Computed values

We ran DFT-PBEsol on trigonal ZrSi3Ge4 (space group P3m1) and found that its ΔEf is 0.16 eV atom⁻¹.
When HgZnAsBr (space group R3m) is calculated with DFT (LDA) (remark: doubtful: it includes the strain energy of another functional's geometry), the ΔEf is -0.24 eV atom⁻¹.
We ran DFT-PBEsol on orthorhombic BiAgPCl (space group Pmn21) and found that its ΔEf is -0.22 eV atom⁻¹.
We ran DFT-PBEsol on hexagonal SnGa2MnO6 (space group P-6m2) and found that its ΔEf is -1.50 eV atom⁻¹.
When cubic MnNi6Se8 (space group Fm-3m) is calculated with DFT-PBE, the ΔEf is -0.20 eV atom⁻¹.
When tetragonal Ti5CN4 (space group I4/m) is calculated with DFT (LDA), the ΔEf is -2.17 eV atom⁻¹.
When hexagonal VSiC2 (space group P63mc) is calculated with DFT-PBEsol, the ΔEf is 0.10 eV atom⁻¹.
When monoclinic ordered Sn0.25Ge0.375Si0.375 (space group Cm) is calculated with DFT-r2SCAN, the ΔEf is 0.11 eV atom⁻¹.
We ran DFT-PBE on GeSi11 (space group P3m1) and found that its ΔEf is 0.01 eV atom⁻¹.
When rhombohedral YbBaPBr (space group R3m) is calculated with MACE-MPA-0+D3(BJ) (machine-learned potential), the ΔEf is -1.74 eV atom⁻¹.
When CoCuSn (space group P63/mmc) is calculated with MACE-MPA-0 (machine-learned potential), the ΔEf is 0.13 eV atom⁻¹.
When orthorhombic Hg3SeTe2 (space group C222) is calculated with DFT-r2SCAN, the ΔEf is -0.20 eV atom⁻¹.
When B2 ZrRu is calculated with DFT-PBEsol (remark: doubtful: it includes the strain energy of another functional's geometry), the ΔEf is -0.65 eV atom⁻¹. Measurements on it find a formation enthalpy of -137 kJ/mol (calorimetry).
When tetragonal InCuLa2 (space group P4/mmm) is calculated with MACE-MPA-0 (machine-learned potential), the ΔEf is -0.33 eV atom⁻¹.
We ran DFT (LDA) on rhombohedral BiLi3Te3 (space group R3c) (remark: doubtful: it includes the strain energy of another functional's geometry) and found that its ΔEf is -0.66 eV atom⁻¹.
When monoclinic ordered Mg2Cd0.5Zn0.5As2 (space group Pm) is calculated with DFT-PBEsol, the ΔEf is -0.45 eV atom⁻¹.
When Pd2Cu3 (space group P4/mmm) is calculated with PET-OMat-S (machine-learned potential), the ΔEf is -0.11 eV atom⁻¹.
When trigonal MoCr2ZrN4 (space group P3m1) is calculated with DFT (LDA) (remark: not the ground state; doubtful: it includes the strain energy of another functional's geometry), the ΔEf is -0.90 eV atom⁻¹.
We ran DFT-r2SCAN on tetragonal SrPbGe2O6 (space group P4/mmm) and found that its ΔEf is -1.96 eV atom⁻¹.
When monoclinic PtHfS4 (space group P2/m) is calculated with rVV10, the ΔEf is -1.00 eV atom⁻¹.
When orthorhombic VTi2ZrSi4 (space group Pmmm) is calculated with revPBE (remark: doubtful: it includes the strain energy of another functional's geometry), the ΔEf is -0.42 eV atom⁻¹.
We ran DFT (LDA) on tetragonal Pd2PtCo2Si5 (space group P4mm) (remark: doubtful: it includes the strain energy of another functional's geometry) and found that its ΔEf is -0.38 eV atom⁻¹.
When orthorhombic ZrCoH3 (space group Cmcm) (FM spin arrangement) is calculated with rev-vdW-DF2, the ΔEf is -0.43 eV atom⁻¹.
We ran DFT-PBE on trigonal SnWC2 (space group P3m1) and found that its ΔEf is 0.81 eV atom⁻¹.
When rhombohedral InGaZnO4 (indium gallium zinc oxide) (space group R3m) is calculated with DFT-PBE, the ΔEf is -1.64 eV atom⁻¹.
When hexagonal Al3PdNiCe (space group P63/mmc) is calculated with DFT-PBEsol, the ΔEf is -0.67 eV atom⁻¹.
When trigonal ordered W0.75Mo0.25S1.75Se0.25 (space group P3m1) is calculated with PBE+D3(BJ), the ΔEf is -0.91 eV atom⁻¹.
We ran BLYP on cubic ordered Ba0.5Sr0.5RuO3 (space group Fm-3m) (remark: doubtful: it includes the strain energy of another functional's geometry) and found that its ΔEf is -1.89 eV atom⁻¹.
We ran DFT (LDA) on tetragonal Ag4Rh (space group I4/m) and found that its ΔEf is 0.17 eV atom⁻¹.
When rhombohedral RhZnP2 (space group R3m) is calculated with PET-OMat-S (machine-learned potential), the ΔEf is -0.16 eV atom⁻¹.
When monoclinic ordered W0.25Mo0.75S1.5Se0.5 (space group Pm) is calculated with PBE+D3(BJ), the ΔEf is -0.91 eV atom⁻¹.
We ran MACE-MPA-0 (machine-learned potential) on rhombohedral LaSbRu2O6 (space group R3) and found that its ΔEf is -1.66 eV atom⁻¹.